Calculated properties

At the BEEF-vdW level, HgSn2Se2Te (P3m1, No. 156) shows a volume of 29.4 Å³ per atom.
According to DFT-r2SCAN, HfSn2GeO8 (Cmm2, No. 35) has a volume of 11.5 Å³ per atom.
According to r2SCAN+D3(BJ), MgAgAsO4 (Cmcm, No. 63) has a volume of 11.9 Å³ per atom.
According to DFT-PBEsol, TiCoSi (P-62m, No. 189) (-1.2% uniaxial deformation along [11-20]) has a volume of 12.5 Å³ per atom.
According to DFT-r2SCAN, WTaNbRu3 (P4mm) has a volume of 15.6 Å³ per atom.
At the DFT-PBEsol level, PbHg5Se2Te4 (Cm) (at 2 GPa) shows a volume of 32.2 Å³ per atom.
At the r2SCAN+SOC level, Mo4SnPN2 (P-6m2, No. 187) shows a volume of 14.0 Å³ per atom.
According to DFT (LDA), Mg2CdZnO4 (Cm) has a volume of 12.5 Å³ per atom.
At the DFT-PBEsol level, LaLuO3 (Pnma, No. 62) (ε_biax = -1% in the (001) plane) shows a volume of 14.2 Å³ per atom.
At the DFT-PBEsol level, RbHS (P2_1/m, No. 11) shows a volume of 25.5 Å³ per atom.
According to r2SCAN+SOC, LaPt4Pd (P-6m2, No. 187) has a volume of 18.5 Å³ per atom.
At the DFT-r2SCAN level, SrAs2Sc2O7 (R32, No. 155) shows a volume of 17.9 Å³ per atom.
At the optPBE-vdW level, Zr2Ge (P4/nmm, No. 129) shows a volume of 20.4 Å³ per atom.
At the mBEEF level, Rb2SrIn (P4/mmm, No. 123) shows a volume of 58.2 Å³ per atom.
At the DFT-r2SCAN level, MoSiGe (P3212) (-0.75% biaxial strain in the (0001) plane) shows a volume of 14.0 Å³ per atom.
At the rSCAN level, Cd3SnS4 (P4/mmm, No. 123) shows a volume of 21.3 Å³ per atom.
According to r2SCAN+D3(BJ)-ATM, AuBr3 (P-1, No. 2) has a volume of 31.2 Å³ per atom. Experiment gives AuBr3 (P21/c) a volume of 30.66 Å³/atom (diffraction).
According to PET-OMat-S (machine-learned potential), NaRuF6 (R-3) (remark: doubtful: it relaxed to a cell whose proportions differ from the given one's by over 8%) has a volume of 16.9 Å³ per atom.
According to PET-OMat-S (machine-learned potential), CaAgZnSi2 (I-4m2) (+3% biaxial strain in the (001) plane) has a volume of 19.5 Å³ per atom.
At the PET-MAD-S 1.6+D3(BJ) (machine-learned potential) level, GaAl2P2Sb (I-4m2, No. 119) (-2.4% uniaxial deformation along [001]) shows a volume of 22.6 Å³ per atom.
At the DFT (LDA) level, PbSi7 (R3, No. 146) shows a volume of 19.3 Å³ per atom.
At the DFT-PBEsol level, ceria (CeO2) (Fm-3m, No. 225) (+0.75% uniaxial deformation along [001]) shows a volume of 13.2 Å³ per atom. Experiment gives unstrained CeO2 (Fm-3m) a volume of 13.18 Å³/atom (298 K, diffraction).
According to DFT-HSE06, CaAuP (P6_3/mmc, No. 194) has a volume of 20.9 Å³ per atom. Measurements on it find a volume of 20.47 Å³/atom (diffraction).
At the DFT-r2SCAN level, ScAl2 (P6_3/mmc, No. 194) shows a volume of 18.0 Å³ per atom.
At the optB86b-vdW level, B5P2AsSb2 (C2, No. 5) shows a volume of 14.5 Å³ per atom.
According to PET-OMat-S (machine-learned potential), In2Al3P2Sb3 (R3m) has a volume of 28.5 Å³ per atom.
At the N12 level, ScCuSSe (C2/m, No. 12) shows a volume of 18.8 Å³ per atom.
According to DFT-PBEsol, Hg4ZnSSe4 (R3m, No. 160) has a volume of 26.8 Å³ per atom.
According to optPBE-vdW, Ba4N2HCl (R-3m, No. 166) has a volume of 26.1 Å³ per atom.
According to PET-OMat-S (machine-learned potential), HfPtPdZn (I-4m2, No. 119) has a volume of 16.2 Å³ per atom.
According to DFT-PBEsol, VNi2Ag (P4/mmm) has a volume of 12.5 Å³ per atom.
At the DFT-PBEsol level, CaLaGaSi (Amm2, No. 38) shows a volume of 25.1 Å³ per atom.